Simulation summary

We ran WC on CuPt-ordered In₀.₅Ga₀.₅As (remark: without LO-TO splitting) and found that its highest Γ-point phonon frequency is 249 cm⁻¹.
When hexagonal close-packed Zr is calculated with PBE (remark: without LO-TO splitting), the highest Γ-point phonon frequency is 150 cm⁻¹.
When B1 LiCl ((001) biaxial strain, ε = +1%) is calculated with PBE+D4 (remark: without LO-TO splitting), the highest Γ-point phonon frequency is 215 cm⁻¹. As measured, LiCl (Fm-3m) has a highest zone-centre phonon of 201 cm⁻¹ (film, far-infrared transmission).
When orthorhombic MoThB₄ [Cmmm, orthorhombic] is calculated with PBEsol (remark: without LO-TO splitting), the highest Γ-point phonon frequency is 874 cm⁻¹.